DFT results

Li2AgF6 [C2/m] was studied in HSE06 hybrid DFT, where its maximum on-site magnetic moment equals 0.41 μ_B, its magnetisation μ_0M equals 0.00 T and its energy by which FM order is favored over the best competing order equals -3 meV per magnetic atom.
monoclinic lithium barium aluminum antimonide LiBaAlSb₂ [P2/m] was studied in DFT (PBE), where its formation energy from the elements equals -0.68 eV per atom.
Mg2P3I [C2/c] was studied in r2SCANh, where its calculated smallest direct band-gap energy E_g,dir equals 2.63 eV, its D_calc equals 3.15 g/cm^3 and its formation energy with respect to competing phases equals 66 meV/atom.
Within r2SCAN+rVV10, K2MgI4 [P21] is found to have a formation energy from the elements of -1.45 eV per atom.
Within PBE0, rock-salt AgF [Fm-3m] is found to have a magnetic moment of 0.00 Bohr magnetons per atom.
CoCrO2(OH)2 [Fdd2] was studied in r2SCAN+U, where its current spin polarization along the optimal direction equals 0.0 %, its maximum altermagnetic splitting ΔE_max equals 0.00 eV, its avg. altermagnetic splitting ΔE_avg equals 0.000 eV and its energy by which the lowest altermagnetic ordering is favored over its best non-AM competitor equals -18.9 meV per magnetic atom.
rhombohedral GaAsO₃ [R3̄] was studied in r2SCAN+rVV10, where its modulus of rigidity (G) equals 31 GPa and its tensile modulus equals 77 GPa.
Within HSE06 hybrid DFT, K2MgZnF6 [P4/mmm] is found to have a formation energy from the elements of -3.06 eV per atom.
Within r2SCAN meta-GGA, Lu₂MgS₄ thiospinel is found to have a D_calc of 5.09 g/cm^3, a formation energy with respect to competing phases of -13 meV/atom and an E_coh per atom of 5.32 eV per atom.
Within HSEsol, trigonal silver copper scandium sulfide AgCuSc₂S₄ [P3m1] is found to have an atomic volume of 19.0 Å³/atom.
Within PBEsol, quasi-harmonic to first order, ZnP2 [Pna21] is found to have an α_L (directional mean, 300 K, PBEsol) of 6.7 ppm/°C, an average linear thermal expansion coefficient from 300 to 1000 K calculated with PBEsol of 7.7 ppm/°C, a GGA-PBEsol mean Grüneisen coefficient at 300 K of 0.84 and a PBEsol thermal pressure coefficient at 300 K of 1.53 MPa/K.
Ba2NiTaO6 [R3m] was studied in r2SCAN meta-GGA, where its atomic volume equals 13.8 Å³/atom.
Within r2SCAN meta-GGA, BaInPb [P63/mmc] is found to have a calculated VBM–CBM gap of 0.00 eV.
hexagonal Lu-Fe-Co compound LuFe₃Co₂ [P6/mmm] was studied in r2SCAN meta-GGA, where its atomic volume equals 14.0 Å³/atom.
monoclinic potassium sodium zinc oxide KNaZnO₂ [C2/c] was studied in r2SCAN meta-GGA, where its magnetic moment equals 0.00 Bohr magnetons per atom.
Within r2SCAN+rVV10, orthorhombic NaB₃O₅ [C222₁] (without spin polarization) is found to have a bulk elastic modulus of 86 GPa.
monoclinic sodium tin oxide Na₄SnO₃ [Cc] was studied in DFT (PBE), where its magnetic moment equals 0.00 Bohr magnetons per atom.
Within r2SCAN meta-GGA, cubic Mn-Ir-Al compound Mn₃Ir₈Al₅ [Pm3̄m] is found to have an atomic volume of 13.7 Å³/atom.
Within r2SCAN meta-GGA, Ni2ZnAl [P4/mmm] is found to have a D_calc of 7.47 g/cm^3, a formation energy with respect to competing phases of -1 meV/atom, an E_coh per atom of 4.06 eV per atom and a total density of states (TDOS) at E_F of 0.48 per eV per atom.
Within r2SCAN meta-GGA, triclinic thulium sulfide Tm₂S₃ [P1̄] (remark: 4f moments left out) is found to have a magnetic moment of 0.00 Bohr magnetons per atom.
trigonal calcium indium telluride Ca₄In₂Te₅ [P3̄m1] was studied in HSE06 hybrid DFT, where its calculated smallest direct band-gap energy E_g,dir equals 1.51 eV.
Within r2SCAN+rVV10, Na3WO3N [Pmn21] is found to have a formation energy from the elements of -1.79 eV per atom. When Na3WO3N (Pmn21) is measured, the formation enthalpy is -1360 kJ/mol (high-temperature calorimetry).
Within PBEsol+DMFT at 600 K, rhombohedral lithium rhodium oxide Li₅Rh₃O₈ [R3̄m] (double counting: following, kelvin: 600) is found to have a DMFT magnetic-ion character of the band-edge states (lesser of the two edge values, 0 if there is no gap or a broad band defines it) of 0.0 %.
Within an optimally tuned hybrid, Be₃Al₂Si₆O₁₈ beryl is found to have a calculated VBM–CBM gap of 9.42 eV. As measured, it has a band gap of 8.9 eV (single crystal, 300 K, estimate from VUV reflection and luminescence excitation spectra).
triclinic calcium manganese oxide Ca₅Mn₄O₁₀ [P1̄] was studied in r2SCAN+U, where its atomic volume equals 13.0 Å³/atom.
Within HSE06 hybrid DFT, rhombohedral thallium tantalum sulfide Tl₃TaS₄ [R32] is found to have a calculated smallest direct band-gap energy E_g,dir of 3.45 eV. In experiments on Tl3TaS4 (I-43m), the band gap is 2.7 eV (optical absorption edge).
Within r2SCANh, chalcopyrite CuGaSe₂ [I4̄2d] is found to have a calculated VBM–CBM gap of 1.27 eV. As measured, it has a band gap of 1.63 eV.
tetragonal Cr-Zn-Al compound CrZnAl₂ [I4/mmm] was studied in r2SCAN meta-GGA, where its calculated VBM–CBM gap equals 0.00 eV.
monoclinic NH₄PCl₄ [C2/m] was studied in r2SCAN+D4, where its magnetic moment equals 0.00 Bohr magnetons per atom.
Within r2SCAN meta-GGA, AcPtSb [P213] is found to have a formation energy from the elements of -1.21 eV per atom.
Within r2SCAN+rVV10, monoclinic barium ruthenium oxide BaRu₂O₇ [C2] is found to have a magnetic moment of 0.00 Bohr magnetons per atom.
YbOsIrB2 [Fdd2] (no spin) was studied in r2SCAN meta-GGA, where its D_calc equals 13.19 g/cm^3, its E_coh per atom equals 6.57 eV per atom and its total density of states (TDOS) at E_F equals 0.95 per eV per atom.